First-principles data

Formula  Space group  System  Method  Remark  Result  measured
NiZnTe2  R3m  -  DFT (PBEsol)  -  calculated band gap 0.00 eV  -
W2Mo2S7Se  Pm  -  PBE+D3(BJ)  -  effective mass of electrons 0.63 m0  -
NiSiC  F-43m  -  PET-OMat-S (machine-learned potential)  -  ΔHf 0.85 eV/atom  -
HfTiNb2N4  P2/m  -  PET-OMat-S (machine-learned potential)  -  average volume per atom 10.9 Å^3/atom  -
Sr2ZrNbO6  P4/mmm  -  DFT (r2SCAN)  -  average volume per atom 13.7 Å^3/atom  -
orthorhombic tridymite (SiO2)  C222_1  +1% (001) biaxial strain  Tersoff (force field)  -  average volume per atom 15.9 Å^3/atom  unstrained SiO2 (C2221): volume = 15.08 Å³/atom (diffraction)
ordered Sn0.25Ge0.75Te  R-3m  -  DFT (PBE)  -  Debye temperature derived from elastic moduli 263.8 K  -
Ga2AlSb3  Imm2  under uniaxial strain of +2% in the [100] direction  MACE-MPA-0 (machine-learned potential)  -  E(ε) − E(0) 2.507 meV/atom; σ_uniaxial (tensile > 0) 1.338 GPa  -
Fe3CoB4  Pm  -  DFT (PBEsol)  -  average volume per atom 7.7 Å^3/atom  -
SnSi7  Cm  on the lattice of Si7Ge  DFT (r2SCAN)  -  average nearest-neighbor distance ⟨dNN⟩ 2.334 angstrom; average distance from the Sn site to its 4 nearest neighbors 2.481 angstrom  -
ordered MgS0.5Se0.5  P3m1  pressurized to 6 GPa  revPBE+D3(BJ)  -  calculated minimum direct energy gap 3.352 eV  -
Mg4GeSiO8  P3m1  -  DFT (PBE)  -  lowest optical-branch frequency at the BZ center (negative for an imaginary mode) 135.0 1/cm; direction-averaged optical dielectric constant 2.981  -
Ta2NbC3  I4/mmm  applied [100]–[001] shear of +1.5%  DFT (PBE)  -  average nearest-neighbor distance ⟨dNN⟩ 2.223 angstrom; distance from carbon to the closest atom in its first coordination shell 2.207 angstrom; distance from C to its farthest first-shell neighbor 2.269 angstrom  -
Sc3YB2N6  Cm  -  DFT (PBEsol)  -  ΔHf -1.34 eV/atom  -
W2CrB2  Pnnm  -  DFT (PBE)  -  average volume per atom 10.7 Å^3/atom  -
In3P2As  Cm  -  LAK  -  calculated minimum direct energy gap 1.220 eV  -
TiNb3Al2C2  P3m1  +2.4% (0001) biaxial strain  DFT (PBEsol)  doubtful  E(ε) − E(0) 15.51 meV/atom  -
LaYAl2O6  P4/mmm  -  DFT (PBE)  without LO-TO splitting  maximum zone-center phonon frequency (no LO-TO splitting) 765 1/cm  -
ordered Sn0.0625Ge0.0625Si0.875  P-42m  +0.8% (001) biaxial strain  DFT (PBE)  -  average volume per atom 21.6 Å^3/atom  -
Sc3AlB2N6  Cm  -  DFT (LDA)  doubtful  reciprocal of the direction-averaged inverse hole effective mass 2.336 m0  -
La3BiO4Cl4  I4mm  -  DFT (r2SCAN)  -  calculated minimum direct energy gap 4.635 eV  -
Hf4Tl3  P6/mmm  -  DFT (PBEsol)  -  average volume per atom 21.7 Å^3/atom  -
Sr2GaMnO5F  Pmmm  applied [100]–[001] shear of +4.5%  DFT (PBE)  not the ground state  maximum local spin moment 2.579 Bohr magnetons  -
CsLaTi2Se6  P-6m2  -  DFT (PBE)  -  D(E) averaged from about 0.2 eV below to about 0.2 eV above EF 0.362 states/eV per atom  -
NaAg2SbTe4  I-42m  -  DFT (PBEsol)  -  average volume per atom 34.1 Å^3/atom  -
L10 NiFe  -  +1% (001) biaxial strain  DFT (r2SCAN)  -  average volume per atom 11.3 Å^3/atom  unstrained NiFe (P4/mmm): volume = 11.49 Å³/atom (diffraction)
SrZnNF  P4/nmm  -  DFT (PBE)  -  direction-averaged optical dielectric constant 5.452; n_avg (long-wavelength limit, mean over directions) 2.335  -
YGaAl2O6  R32  +2% biaxial strain in the (0001) plane  DFT (PBE)  -  out-of-plane strain ε⊥ for the (0001) orientation -1.381 %  -
PbSiGe2  P-4m2  -  DFT (PBE)  without LO-TO splitting  maximum zone-center phonon frequency (no LO-TO splitting) 337 1/cm  -
MgB2H8  P-3m1  -  PBE+D3(BJ)  doubtful  unit-cell parameter c 5.667 angstrom  -
Sc2YN3  P-3m1  -0.5% (0001) biaxial strain  DFT (PBEsol)  -  D(E) averaged from about 0.2 eV below to about 0.2 eV above EF 0.030 states/eV per atom; E(ε) − E(0) 0.929 meV/atom; average in-plane normal stress (+ tensile, − compressive) -2.237 GPa  -
WMoN2  Pmm2  -3.6% uniaxial strain along [001]  DFT (PBEsol)  -  distance from W to its farthest first-shell neighbor 2.179 angstrom; mean lateral strain ε_lat 0.908 %  -